Simulation summary

Formula, Symmetry, Case, measured, Theory, Remark, Result
silver tin diselenide (AgSnSe2), R-3m, "S_Se, substitution level 1/14", -, PBE, -, density of states within about 0.4 eV of the Fermi level 0.282 states/eV per atom
SnSiO4, I4_1md, -, -, MACE-MPA-0+D3(BJ) (machine-learned potential), -, elastic constant C44 107.8 GPa; highest zone-centre vibration of the computed cell 865.5 cm⁻¹; Poisson's ratio (Hill average) 0.320; longitudinal speed of sound in a polycrystal 7.674 km/s; transverse speed of sound in a polycrystal 3.952 km/s; elastic Debye temperature 608.9 K
Al2Cu(10-10) surface, P-3m1, 9.8 Å slab, -, PBE, -, density of states within about 0.2 eV of the Fermi level 0.354 states/eV per atom
In3Se2S, Cm, -, -, PBE+D3(BJ), -, lattice constant a 20.03 Å; lattice constant b 3.975 Å; lattice constant c 9.387 Å; density 5.278 g/cm³; mean distance to the nearest neighbour 2.594 Å; β of the conventional cell 115.9 °
Hf3Ge2, P4/mbm, "neutral Vac_Ge, supercell of 30 atoms, under hafnium-rich conditions", -, r2SCAN, -, formation energy 1.54 eV
sphalerite-type cadmium selenide(110) surface, -, 12.9 Å slab, "bulk CdSe (sphalerite, F-43m): band gap = 1.7 eV (300 K, direct)", BLYP+D3(BJ), -, theoretical smallest direct gap 1.244 eV
AgAl3, -, "slab model of the (100) surface, parent-cubic {111} orientation, with a thickness of about 10 Å", -, r2SCAN, -, density of states within about 0.2 eV of the Fermi level 0.335 states/eV per atom
SrPd2P2, I4/mmm, "(100) surface, 6.3 Å film", -, PBEsol, doubtful, density of states within about 0.2 eV of the Fermi level 0.461 states/eV per atom
TaVS4, P-6m2, "Sb_Ta, substitution level 1/4", -, SevenNet-l3i5 (machine-learned potential), doubtful: it includes the strain energy of another functional's geometry, substitution energy 4.29 eV
1T-hafnium disulphide, P-3m1, -, -, PBE, -, hole mass (harmonic mean over directions) 0.769 m_e
GaAl2PAs2(010) surface, Imm2, 12.0 Å slab, -, PBE, -, mean distance to the nearest neighbour 2.409 Å; distance between the film's outermost nuclei 10.50 Å; shortest distance between two atoms 2.354 Å
CrAsBr, "R3m, no. 160", "neutral As on the Br site (site 1 of 2), 24-atom supercell, elemental reference states", -, WC, doubtful: it includes the strain energy of another functional's geometry, formation energy 1.69 eV
InTe, C2/m, "(110) surface, 16.6 Å film", -, LDA (VWN), doubtful: it includes the strain energy of another functional's geometry, surface energy 0.39 J/m²
cotunnite-type calcium hydride(010) surface, Pnma, 3.5 Å slab, -, PBEsol, -, distance between the film's outermost nuclei 2.371 Å; shortest distance between two atoms 2.241 Å
WOs2Al, Fm-3m, "Ge_Al, substitution level 1/8", -, PBE, -, substitution energy 1.79 eV
Ga4P3As, Amm2, "neutral P_i, supercell size: 32 atoms, reference: pure elements", -, PBEsol, doubtful: it includes the strain energy of another functional's geometry, formation energy 3.23 eV
tetragonal BaFe2As2, I4/mmm, "(100) surface, 4.0 Å film", -, MACE-MPA-0 (machine-learned potential), -, surface energy 0.93 J/m²
FeNbTe3, P21/m, "sheet, 2 layers", -, PBE+D3(BJ), -, density of states within about 0.2 eV of the Fermi level 0.423 states/eV per atom; spin polarisation near the Fermi level 0.92 %; largest spin moment on one atom 2.141 μB
hafnium orthosilicate (HfSiO4), P-42_1m, "(100) facet, 6.7 Å slab", -, r2SCAN, -, electron affinity 4.12 eV
Ge3C, P3m1, "neutral Vac_Ge (site 4 of 6), supercell of 32 atoms, under carbon-rich conditions", -, PBEsol, -, formation energy 0.61 eV
tantalum ditelluride (TaTe2), R-3m, "freestanding sheet, 3-layer", "bulk TaTe2 (C2/m): band gap = 0 eV (metallic, no gap)", LDA, -, theoretical band gap 0.00 eV
CdHg2ZnTe4, Pmm2, -, -, PBE, -, lattice constant a 4.600 Å; lattice constant b 9.239 Å; lattice constant c 6.547 Å
NaCl-type sodium bromide, -, -, volume = 26.64 Å³/atom (diffraction), PET-OMAD-S+D3(BJ) (machine-learned potential), -, volume 24.5 Å³ per atom
MnZn4Se5(11-20) surface, R3m, 4.1 Å slab, -, r2SCAN, -, mean distance to the nearest neighbour 2.382 Å; distance between the film's outermost nuclei 2.576 Å; shortest distance between two atoms 2.368 Å